Computed values

| formula | space group | case | method | remark | result | lab value |
|---|---|---|---|---|---|---|
| tetragonal LaLuMgO4 | I4mm | - | r2SCAN | - | electron band mass 0.55 m₀ | - |
| cubic O7Sb2Ti2 | Fd-3m | - | PBEsol | - | lowest zone-centre optic mode frequency (negative when imaginary) -203.9 cm⁻¹ | - |
| tetragonal F7KMn2Na2 | I4/mmm | - | PBE+U | - | mean atomic volume 15 A^3/atom | - |
| Al2PAs | R3m | - | PBEsol | - | mean atomic volume 22 A^3/atom | - |
| rhombohedral Nb4Te3 | R-3m | in the Bi4Te3 lattice | PBEsol | - | density of states within about 0.2 eV of the Fermi energy 0.818 states/eV per atom | - |
| monoclinic Ge2SeSn2Te3 | Pm | - | GW (G0W0@PBE) | - | calculated Eg (direct) 0.605 eV | - |
| orthorhombic AlB3Sb4 | Pmm2 | - | WC | - | calculated band-gap energy 0.0 eV | - |
| Si3GeN4SeO | P1 | -0.75% biaxial strain in the (100) plane | PBE0@PBE | - | calculated Eg (direct) 5.755 eV | - |
| Ba2ZrSnO6 | Fm-3m | - | r2SCAN | - | calculated band-gap energy 4.8 eV | BaZr0.5Sn0.5O3 (alloy, Pm-3m): band gap = 4.2 eV (UV-vis diffuse reflectance at room temperature) |
| orthorhombic MoS4Ti | Cmmm | in the MoZrS4 lattice | SCAN | - | density of states within about 0.2 eV of the Fermi energy 0.817 states/eV per atom | - |
| tetragonal AlInP2 | P-4m2 | - | GW (G0W0@PBE) | - | calculated band-gap energy 2.3 eV | Al0.5In0.5P (alloy, F-43m): smallest direct gap = 2.61 eV (film, 6e+17 carriers per cm³, p-type cladding layer in laser structure, photoreflectance) |
| Sr2CaMn3O9 | Fmm2 | - | PBE+U | - | largest single-site spin moment (m_max) 3.210 μ_B | - |
| trigonal tin ditelluride | P-3m1 | - | PBE+D3(BJ) | - | crystallographic density Dx 6.823 g/cm3; average distance from each atom to its closest neighbor 3.039 angstrom; cell parameter a 4.315 angstrom; cell length c 5.643 angstrom; average of the 6 shortest interatomic distances from the Sn site 3.039 angstrom | - |
| monoclinic LiNa7O4 | C2/m | - | mBJ | - | electron band mass 0.61 m₀ | - |
| trigonal Pt2S2SeTe | P3m1 | - | PBE | doubtful | density of states within about 0.4 eV of the Fermi energy 0.621 states/eV per atom | - |
| trigonal CN2Nb2V | P-3m1 | - | MACE-MPA-0 (machine-learned potential) | - | bulk modulus K 273 GPa | - |
| orthorhombic manganous sulfide | Cmc21 | uniaxial strain ε = -0.5% along [001] | PBEsol | - | mean atomic volume 19 A^3/atom | unstrained MnS (F-43m): volume = 21.95 Å³/atom (diffraction) |
| monoclinic AsB6N5 | Cm | at 4 GPa | r2SCAN | - | cell parameter a 10.04 angstrom; lattice parameter b 2.676 angstrom; cell length c 6.498 angstrom; crystallographic density Dx 4.154 g/cm3; average distance from each atom to its closest neighbor 1.600 angstrom; minimum first-shell coordination distance d_min of As 1.853 angstrom | - |
| Au2Pb | Fd-3m | +1.6% biaxial strain in the (001) plane | r2SCAN | - | lowest zone-centre optic mode frequency (negative when imaginary) -27.93 cm⁻¹ | - |
| monoclinic Al3GaN4 | Cm | - | PBEsol | - | lowest zone-centre optic mode frequency (negative when imaginary) 182.4 cm⁻¹; average high-frequency dielectric constant 4.838; directionally averaged long-wavelength refractive index 2.200 | - |
| cubic elemental iron | Fm-3m | - | EAM (force field) | - | G_VRH 12.36 GPa; modulus of elasticity (Hill average) 34.34 GPa; c11 68.82 GPa; c12 43.06 GPa; c44 12.02 GPa; VRH Poisson's ratio 0.389 | Fe (Im-3m): shear modulus = 81.2 GPa (polycrystal, 10 MHz pulse-echo); Fe (bcc, Im-3m): Young's modulus = 200 GPa (298 K); Fe (α, Im-3m): Poisson's ratio = 0.28 (293 K) |
| 4H-zinc monosulfide | P63mc | input structure: variant 1 in space group P63mc | PBEsol | - | calculated band-gap energy 1.9 eV | band gap = 3.85 eV (4H) |
| AlTiGeN | P-6m2 | - | rev-vdW-DF2 | - | mean atomic volume 16 A^3/atom | - |
| NaCl-type lanthanum monophosphide | - | (001) in-plane biaxial strain of -2.4% | r2SCAN | - | mean atomic volume 27 A^3/atom | unstrained LaP (Fm-3m): volume = 27.18 Å³/atom (diffraction) |
| orthorhombic Al3CoCu3 | Imm2 | (100) in-plane biaxial strain of +2.25% | MACE-MPA-0 (machine-learned potential) | - | energy relative to the unstrained structure 7.637 meV atom⁻¹; mean in-plane stress (negative in compression) 4.229 GPa | - |
| monoclinic MoO5Zr | Pm | (010) in-plane biaxial strain of -0.5% | PBE | - | longest Mo bond length in the first coordination shell 2.206 angstrom; strain perpendicular to the (010) plane 0.094 % | - |
| orthorhombic Cr2O9W2 | Fddd | - | PBE+U | - | magnetic moment 0.0 μ_B/atom | - |
| tetragonal AlGaP2 | P-4m2 | (110) in-plane biaxial strain of +2.4% | PBEsol | - | cell parameter a 3.861 angstrom; cell length c 5.581 angstrom; crystallographic density Dx 3.171 g/cm3; average distance from each atom to its closest neighbor 2.381 angstrom; minimum first-shell coordination distance d_min of Al 2.384 angstrom; longest Al bond length in the first coordination shell 2.384 angstrom | - |
| monoclinic C6MoTa5 | C2/m | - | LAK | - | density of states within about 0.4 eV of the Fermi energy 0.318 states/eV per atom | - |
| rhombohedral MoN5Ti4 | R-3m | uniaxial strain ε = +1.5% along [0001] | PBEsol | - | cell parameter a 2.956 angstrom; cell length c 37.51 angstrom; crystallographic density Dx 6.276 g/cm3; average distance from each atom to its closest neighbor 2.105 angstrom; minimum first-shell coordination distance d_min of N 2.087 angstrom; longest N bond length in the first coordination shell 2.171 angstrom | - |
| hexagonal GeSb4Te7 | P-3m1 | +1% uniaxial strain along [0001] | LDA | doubtful: the gap is so narrow that the bands may be crossed or inverted | calculated Eg (direct) 0.139 eV | - |
| Ga2AlN3 | I-4m2 | - | MACE-MPA-0 (machine-learned potential) | - | lowest zone-centre optic mode frequency (negative when imaginary) 163.9 cm⁻¹ | - |